{"compound": "Rb2Mg2H4ClF", "space_group": "I4/mmm", "method": "LDA", "mean atomic volume [A^3/atom]": 15}
{"compound": "MgGeO3 ilmenite", "method": "PET-OMAD-S (machine-learned potential)", "mean atomic volume [A^3/atom]": 10, "lab value": "volume = 9.67 Å³/atom (diffraction)"}
{"compound": "Hf2SnS3Se3", "space_group": "P3m1", "method": "rVV10", "theoretical minimum direct energy gap [eV]": 0.916}
{"compound": "Mg3AlGaO6", "space_group": "R3m", "method": "LDA", "mean atomic volume [A^3/atom]": 11}
{"compound": "K2O", "space_group": "Pnma", "method": "r²SCAN", "mean atomic volume [A^3/atom]": 20, "lab value": "K2O (Fm-3m): volume = 22.22 Å³/atom (diffraction)"}
{"compound": "alpha-CsPbCl3", "method": "r²SCAN", "remark": "without LO-TO splitting", "highest Γ-point phonon frequency [cm⁻¹]": 124}
{"compound": "HgGaAlS3Se", "space_group": "P1", "system": "-1% biaxial strain in the (010) plane", "method": "PBEsol", "ε(0)": 11}
{"compound": "VPt2Ag", "space_group": "P4/mmm", "method": "RPA@r2SCAN", "formation energy per atom [eV atom⁻¹]": -0.4}
{"compound": "Sr2PtGe", "space_group": "Amm2", "method": "r²SCAN", "density of states N(E) averaged over approximately E_F ± 0.2 eV [states/eV per atom]": 0.518, "mean Fermi velocity ⟨v_F⟩ [10⁵ m/s]": 3.716, "orientationally averaged unscreened plasma frequency [eV]": 2.962, "(ρλ)_avg over directions [10⁻¹⁶ Ω m²]": 27.71}
{"compound": "Hf2GaSb3", "space_group": "P-4m2", "system": "at a pressure of 4.5 GPa", "method": "TPSS", "mean atomic volume [A^3/atom]": 21}
{"compound": "VZn3", "space_group": "Pm-3m", "method": "r2SCAN+D3(BJ)-ATM", "density of states N(E) averaged over approximately E_F ± 0.2 eV [states/eV per atom]": 0.456, "mean Fermi velocity ⟨v_F⟩ [10⁵ m/s]": 3.911}
{"compound": "epsilon-TaN", "space_group": "P-62m", "method": "r²SCAN", "mean atomic volume [A^3/atom]": 11, "lab value": "volume = 11.34 Å³/atom (diffraction)"}
{"compound": "YAlN2", "space_group": "P2/m", "method": "r²SCAN", "direction-averaged hole mass m_h (harmonic mean) [mₑ]": 0.423}
{"compound": "TiSi3C4", "space_group": "R3m", "system": "at a pressure of 16 GPa", "method": "GFN1-xTB (tight binding)", "mean atomic volume [A^3/atom]": 11}
{"compound": "MgCd2S2Te", "space_group": "P3m1", "system": "at 1.5 GPa", "method": "mBEEF", "theoretical minimum direct energy gap [eV]": 0.866}
{"compound": "2H-TaSe2", "space_group": "P63/mmc", "method": "LDA", "density of states N(E) averaged over approximately E_F ± 0.2 eV [states/eV per atom]": 0.839}
{"compound": "MgCd2WN4", "space_group": "I-42m", "method": "SOGGA", "mean atomic volume [A^3/atom]": 14}
{"compound": "NbMoPtAl5", "space_group": "Pmm2", "method": "r²SCAN", "cell parameter a [angstrom]": 3.694, "b [angstrom]": 3.788, "lattice constant c [angstrom]": 8.748, "mass per unit volume [g/cm³]": 7.038, "mean nearest-neighbour (NN) spacing [angstrom]": 2.654}
{"compound": "NbMnTe4", "space_group": "P2/m", "method": "N12", "theoretical band gap [eV]": 0.0}
{"compound": "SrIrO6I", "space_group": "P312", "method": "HSE06", "theoretical band gap [eV]": 2.7}
{"compound": "In3AuO6", "space_group": "P-1", "method": "r²SCAN", "formation energy per atom [eV atom⁻¹]": -1.4}
{"compound": "MgPt5", "space_group": "Cmmm", "system": "-0.75% uniaxial deformation along [100]", "method": "r²SCAN", "remark": "without LO-TO splitting", "highest Γ-point phonon frequency [cm⁻¹]": 292}
{"compound": "SrHfO3", "space_group": "C2/m", "method": "PET-OMat-S (machine-learned potential)", "mean atomic volume [A^3/atom]": 15}
{"compound": "Ga3AlN3As", "space_group": "Pm", "system": "+2.4% biaxial strain in (001), no Poisson relaxation", "method": "SevenNet-0 (machine-learned potential)", "lowest zone-center optical phonon frequency (negative if imaginary) [cm⁻¹]": 72.93}